Simulation summary

According to Stillinger-Weber (force field), ordered ZnS0.8Se0.2 (R3m) has a V/N of 20.4 A^3/atom.
At the PBE+D3 level, CaTlBi (F-43m) shows a V/N of 34.5 A^3/atom.
According to PET-OMat-S (machine-learned potential), paraelectric lithium metaniobate (R-3c) (+1.5% biaxial strain in the (0001) plane) has a V/N of 11.3 A^3/atom. In the lab, unstrained LiNbO3 (R-3c) shows a volume of 10.29 Å³/atom (diffraction).
According to DFT (r2SCAN), lanthanum(III) oxide (Pbcn) has a V/N of 17.2 A^3/atom. When La2O3 (Ia-3) is measured, the volume is 18.62 Å³/atom (diffraction).
At the PBE+U level, Na4Ti3Cr2O12 (P1) shows a V/N of 11.4 A^3/atom.
According to DFT-PBEsol, Sn2InAg (P-6m2) (-1% uniaxial strain along [11-20]) has a V/N of 25.4 A^3/atom.
At the PET-OMAD-S (machine-learned potential) level, cubic molybdenum monocarbide (at 3 GPa) shows a V/N of 10.1 A^3/atom.
At the SevenNet-0 (machine-learned potential) level, CoFe4 (Fmmm) (-1% biaxial strain in the (001) plane) (remark: doubtful: it relaxed to a cell whose proportions differ from the given one's by over 8%) shows a V/N of 10.5 A^3/atom.
According to PET-OMAD-S (machine-learned potential), CsGeClI2 (Pmmm) has a V/N of 36.0 A^3/atom.
At the DFT-PBEsol level, Ta3Nb2N5 (Amm2) (-1% biaxial strain in the (001) plane) shows a V/N of 10.5 A^3/atom.
At the DFT-PBE level, filled skutterudite Co4KSb12 shows a V/N of 22.9 A^3/atom.
According to DFT-PBEsol, ordered AlP0.25As0.5Sb0.25 (Pmm2) has a V/N of 23.7 A^3/atom.
According to DFT-PBE, ordered Sc0.5Ga0.5N (R-3m) (-0.75% uniaxial strain along [0001]) has a V/N of 10.6 A^3/atom.
According to PET-MAD-S 1.6 (machine-learned potential), omega-elemental tantalum (P6/mmm) has a V/N of 18.2 A^3/atom. Experiment gives Ta (P-421m) a volume of 18.44 Å³/atom (295 K, diffraction).
At the SevenNet-l3i5 (machine-learned potential) level, ordered MnHf0.5Ti0.5O3 (R3) (-1% biaxial strain in the (0001) plane) shows a V/N of 11.6 A^3/atom.
According to SevenNet-l3i5 (machine-learned potential), NbRu2HfO8 (P2/m) has a V/N of 11.7 A^3/atom.
According to DFT-PBE, ordered Ba0.5Sr0.5TiO3 (Fm-3m) (+0.8% uniaxial strain along [001]) has a V/N of 12.7 A^3/atom.
According to PET-MAD-S 1.6 (machine-learned potential), CsCl-type AuMg has a V/N of 17.6 A^3/atom. When it is measured, the volume is 17.31 Å³/atom (diffraction).
According to PET-OMAD-S (machine-learned potential), SnCs2Br2I4 (Imm2) (+0.8% uniaxial strain along [001]) has a V/N of 40.8 A^3/atom.
According to DFT-PBEsol, monoclinic zirconium oxide (P21/c) (-1.2% uniaxial strain along [100]) has a V/N of 11.6 A^3/atom. Measurements on unstrained ZrO2 (P21/c) find a volume of 11.70 Å³/atom (diffraction).
At the PBE+D3(BJ) level, ordered AlP0.5As0.5 (R3m) shows a V/N of 21.5 A^3/atom.
According to SevenNet-0 (machine-learned potential), ordered Ge0.625Si0.375 (R3m) has a V/N of 22.2 A^3/atom.
At the DFT-PBE level, Hf2LaKO6 (Fm-3m) (at 3 GPa) shows a V/N of 13.8 A^3/atom.
At the revPBE+D3(BJ) level, InAlPSb (Pmm2) (-1% biaxial strain in the (001) plane) shows a V/N of 26.3 A^3/atom.